Calculated properties

cubic Pt3Al, (001) in-plane biaxial strain of -2.4% by HSE06 → volume 14.3 Å³ per atom
TiRhCuSn (space group F-43m) by MN15 → volume 15.0 Å³ per atom
VCrNi8 (space group P4/m), (001) in-plane biaxial strain of +2.4% by SevenNet-0 (machine-learned potential) → volume 11.0 Å³ per atom
SbNbO4 (space group I41/a) by PBEsol → volume 12.5 Å³ per atom; vs experiment: SbNbO4 (Pna21): volume = 13.47 Å³/atom (diffraction)